Computed values

Task: estimate the r²SCAN result for LaZn2Ga2 intermetallic (I4/mmm).
Answer: resistivity at 300 K of a square wire 8 nm wide in r2SCAN 32.3 μΩ cm

Q: What does derived from HSE06 and from r2SCAN's bands fitted to HSE06's (with spin-orbit coupling) give for KNaNb2N4 (potassium sodium niobium nitride) (I-4) (temperature: 300, bands: hse06, carriers: holes, doping: 19)?
A: The calculated band gap with spin-orbit coupling is 3.43 eV.

Q: What does r2SCAN+rVV10 give for SrCaInN (strontium calcium indium nitride) (P4/nmm)?
A: The volume is 23.2 Å³/atom.

Task: estimate the rev-vdW-DF2 result for Cs2NaAlP2 (cesium sodium aluminum phosphide) (Ibam).
Answer: net magnetic moment 0.00 μB/atom

Task: estimate the r2SCAN+rVV10, for one domain at 0 K result for Ba4OI6 (P6_3mc).
Answer: size of the longitudinal piezoelectric coefficient d along c 7.0 pC/N

Q: What does r²SCAN give for PbMgC2O6 (R32)?
A: The formation energy is -1.83 eV/atom.

Task: estimate the r²SCAN result for LaRa2SbO6 (Fm-3m).
Answer: formation energy -2.81 eV/atom

Q: What does r²SCAN give for Ra3Ba2Ge3 (radium barium germanide) (I-42m)?
A: The volume is 40.2 Å³/atom.

Task: estimate the r2SCAN+rVV10 result for CdAg2TeI2 (Imm2).
Answer: volume 34.8 Å³/atom

Task: estimate the self-consistent phonons (a learned potential corrected by PBEsol, on DFT's structure as the potential relaxed it when warm) result for Ba2NF (R-3m) (temperature: 600).
Answer: lowest static frequency in the superlattice at 600 K by SCPH in a potential corrected to PBEsol 18 cm⁻¹, static frequency of the softest mode that doubles the cell at 600 K by SCPH in a potential corrected to PBEsol 18 cm⁻¹, static frequency of the lowest optical mode at Γ at 600 K by SCPH in a potential corrected to PBEsol 55 cm⁻¹, anharmonicity σ at 600 K by SCPH in a potential corrected to PBEsol 0.53, volume at 600 K by SCPH in a potential corrected to PBEsol 23.03 Å³ per atom and vibrational free energy at 600 K by SCPH in a potential corrected to PBEsol -186.8 meV per atom

Q: What does PBEsol, quasi-harmonic to first order give for Y2Au intermetallic (Pnma)?
A: The mean linear thermal expansion from 300 to 1000 K by PBEsol is 10.5 10⁻⁶/K, the mean linear thermal expansion at 300 K by PBEsol is 10.3 10⁻⁶/K, the mean Grüneisen parameter at 300 K by PBEsol is 1.28 and the thermal pressure coefficient at 300 K by PBEsol is 2.08 MPa/K.

Q: What does r²SCAN give for KYSi (potassium yttrium silicide) (P4/nmm)?
A: The volume is 34.5 Å³/atom.

Q: What does PBE give for CdSb2O6 (P-31m)?
A: The density is 6.21 g/cm³, the energy above competing phases is -68 meV/atom and the cohesive energy is 4.09 eV/atom.

Task: estimate the PBE result for Zr4PdAl intermetallic (I422).
Answer: volume 20.6 Å³/atom

Task: estimate the HSE06+D3 result for InBiTeSe2 (P6_3mc).
Answer: net magnetic moment 0.00 μB/atom

Q: What does HSE06 give for LiGe2As3 (Cc)?
A: The calculated band gap is 0.74 eV.

Task: estimate the r²SCAN result for HfNbN2 (hafnium niobium nitride) (P6_3/mmc).
Answer: formation energy -1.50 eV/atom

Q: What does r²SCAN give for wurtzite-derived beryllium silicon nitride?
A: The net magnetic moment is 0.00 μB/atom.

Q: What does PBEsol give for Rh3InN (rhodium indium nitride) (Pm-3m)?
A: The volume is 13.4 Å³/atom.

Q: What does r2SCAN+rVV10 give for Ca2LuAgSe4 (calcium lutetium silver selenide) (Cmmm)?
A: The net magnetic moment is 0.00 μB/atom.

Task: estimate the r2SCAN+rVV10 result for LiAuI2 (lithium gold iodide) (I-42m).
Answer: calculated least direct gap 2.62 eV

In experiments on Na2HPO4 (nahpolite, P21/m), the density is 2.58 g/cm³.
Q: What does r²SCAN give for disodium phosphate (Pmn2_1)?
A: The density is 2.27 g/cm³, the energy above competing phases is 27 meV/atom and the cohesive energy is 4.55 eV/atom.

When AgZnPS4 (Pna21) is measured, the band gap is 2.76 eV (powder, optical gap).
Task: estimate the PBE result for AgZnPS4 (I-4).
Answer: calculated band gap 2.16 eV

Task: estimate the r²SCAN result for Dy3GaO6 (dysprosium gallium oxide) (Cmc2_1) (remark: 4f levels left out).
Answer: calculated band gap 4.30 eV